Simulation summary

Crystal  Space group  Case  measured  Method  Remark  Result
tetragonal PbTiO3  P4mm  +3% biaxial strain in the (100) plane  unstrained PbTiO3 (P4mm): thermal conductivity 2 W/(m K) (single crystal), thermal conductivity 5.03 W/(m K) (300 K)  DFT (r2SCAN)  -  lowest optical phonon at the zone centre (negative if imaginary) 95.84 cm⁻¹; mean lattice thermal conductivity at 300 K 4.636 W/(m K); lattice thermal conductivity across the c axis at 300 K 5.428 W/(m K); lattice thermal conductivity along the c axis at 300 K 3.053 W/(m K); mean lattice thermal conductivity at 300 K with a single isotope of each element 4.649 W/(m K)
Ir₂PdGa₃  P4/mmm, No. 123  +4.5% shear strain between [100] and [001]  -  DFT (r2SCAN)  -  lowest optical phonon at the zone centre (negative if imaginary) 35.88 cm⁻¹
CsCoS₂  Immm, No. 71  -1.2% uniaxial strain along [001]  -  MACE-MPA-0 (machine-learned potential)  doubtful: it relaxed to a cell whose proportions differ from the given one's by over 8%  lowest optical phonon at the zone centre (negative if imaginary) 15.58 cm⁻¹
InFBrI  R3m  -  -  r2SCAN+D3(BJ)  -  lowest optical phonon at the zone centre (negative if imaginary) 49.65 cm⁻¹
Ca₂SiGeO₆  Fm3̄m, No. 225  -  -  MACE-MPA-0 (machine-learned potential)  -  lowest optical phonon at the zone centre (negative if imaginary) -182.4 cm⁻¹
Sc₃As₂S  Immm, No. 71  -3% biaxial strain in the (100) plane, other dimensions held  -  DFT (PBEsol)  -  lowest optical phonon at the zone centre (negative if imaginary) 112.5 cm⁻¹
Nb₄AsP₃  C2, No. 5  -  -  DFT (r2SCAN)  -  lowest optical phonon at the zone centre (negative if imaginary) 149.5 cm⁻¹
wurtzite-derived Mg₂SbN₃  -  -  -  DFT (PBEsol)  -  lowest optical phonon at the zone centre (negative if imaginary) 132.4 cm⁻¹; mean lattice thermal conductivity at 300 K 37.60 W/(m K); mean lattice thermal conductivity at 300 K with a single isotope of each element 38.93 W/(m K)
Ga₄PAs₂Sb  I4̄, No. 82  -  -  DFT (r2SCAN)  -  lowest optical phonon at the zone centre (negative if imaginary) 78.93 cm⁻¹; mean lattice thermal conductivity at 300 K 25.23 W/(m K); lattice thermal conductivity across the c axis at 300 K 26.03 W/(m K); lattice thermal conductivity along the c axis at 300 K 23.62 W/(m K); mean lattice thermal conductivity at 300 K with a single isotope of each element 25.76 W/(m K)
In₄Sb₃P  Cm, No. 8  +1% uniaxial strain along [001]  -  SevenNet-l3i5 (machine-learned potential)  -  lowest optical phonon at the zone centre (negative if imaginary) 32.45 cm⁻¹
Hf4AuSnN2  P-6m2  -  -  PET-OMat-S (machine-learned potential)  -  lowest optical phonon at the zone centre (negative if imaginary) 46.08 cm⁻¹
W₂IrRu  P4/mmm, No. 123  -  -  DFT (PBEsol)  -  lowest optical phonon at the zone centre (negative if imaginary) 110.2 cm⁻¹; resistivity from phonons at 300 K (in the basal plane) 9.695 μΩ cm; resistivity from phonons at 300 K (along c) 15.70 μΩ cm; electron-phonon coupling constant λ 0.572; electrons' mean free path at 300 K 6.608 nm